## Ba2 S4 Sn1 (Ama2)
r2SCAN+SOC results
hole mass (harmonic mean over directions): 0.815 m_e

## In5GaN6 (P31m)
PET-OMat-S (machine-learned potential) results
energy of formation: 0.0 eV/atom

## Ag1 Au4 Ba2 Mg1 Zn4 (C2/m)
HSE06 results
calculated band gap: 0.0 eV

## ordered CsGaBr0.5Cl2.5 (P1)
PBEsol results
mean electronic relative permittivity: 2.822
long-wavelength refractive index (mean over directions): 1.680

## ZnBiI (Cmcm), +0.8% uniaxial strain along [001]
r2SCAN+D3(BJ) results
longest distance from Zn to its first shell of neighbours: 2.695 Å
mean transverse strain: -0.323 %

## K2NiF4-type C2S (I4/mmm)
optB86b-vdW results
lowest optical phonon at the zone centre (negative if imaginary): 198.4 cm⁻¹

## beta-PbO2 (P42/mnm), +1% biaxial strain in the (110) plane
r2SCAN+SOC results
volume: 14 Å³/atom
experimental value: unstrained PbO2 (P42/mnm): volume = 13.87 Å³/atom (diffraction)

## Ag1 Rb1 S2 Zn1 (C2/c)
PBEsol+D3(BJ) results
mean electron mass: 0.19 m_e

## Ge2 H3 Na1 O5 (P1)
HSE06 results
volume: 14 Å³/atom

## As8 Ni1 Pt3 (R-3)
PBEsol results
density of states within about 0.4 eV of the Fermi level: 0.151 states/eV per atom
highest zone-centre vibration of the computed cell: 290.2 cm⁻¹
energy of mixing from PtAs2 and NiAs2 in the Pa-3 structure: 12.23 meV/atom

## Cd1 Rh1 Sc1 Zn3 (R3m)
mBEEF results
energy of formation: -0.4 eV/atom

## ordered Cd0.6Mg0.4S0.6Se0.4 (R3m)
PET-OMat-S (machine-learned potential) results
shear modulus (Hill average): 16.95 GPa
Young's modulus (Hill average): 45.64 GPa
elastic constant C11: 77.14 GPa
elastic constant C12: 38.23 GPa
elastic constant C13: 33.18 GPa
elastic constant C33: 82.59 GPa

## F5 Hg1 In1 (Cmcm)
PBEsol results
mean electronic relative permittivity: 2.977
long-wavelength refractive index (mean over directions): 1.725

## Ba4 Cl1 H1 N2 (R-3m)
HSE06 results
lowest optical phonon at the zone centre (negative if imaginary): 25.34 cm⁻¹

## Ir1 Nb5 (Cmmm)
MS1 results
energy of formation: -0.3 eV/atom

## tantalum(IV) selenide (R-3m)
optB88-vdW results
volume: 23 Å³/atom
experimental value: TaSe2 (P63/mmc): volume = 21.67 Å³/atom (diffraction)

## TaAu2Ga (Cmmm)
HSE03 results
density of states within about 0.4 eV of the Fermi level: 0.390 states/eV per atom

## As1 Os1 Pd1 (F-43m)
SOGGA results
elastic constant C44: 72.57 GPa
Poisson's ratio (Hill average): 0.334
longitudinal speed of sound in a polycrystal: 5.142 km/s
transverse speed of sound in a polycrystal: 2.569 km/s
elastic Debye temperature: 343.4 K

## Au1 Ir1 Ti4 (P4/mmm)
TM results
energy of formation: -0.5 eV/atom

## H1 N1 Ti1 (F-43m)
r2SCAN results
calculated band gap: 0.7 eV

## Ba1 Li2 O4 Ti1 (I-42m)
HSE06 results
calculated smallest direct gap: 6.262 eV

## ordered Ba0.25Sr0.75HgIn (Pm), keeping the BaSr3Zn4In4 lattice
PBEsol results
lowest optical phonon at the zone centre (negative if imaginary): 42.01 cm⁻¹

## Ag2 Ca1 Se1 Te1 (P3m1), keeping the SrAg2SeTe lattice
HSE06 results
calculated band gap: 1.1 eV

## Se3 Te3 Ti1 Zr2 (P3m1)
PBEsol results
remark: doubtful: it includes the strain energy of another functional's geometry
energy of formation: -1.0 eV/atom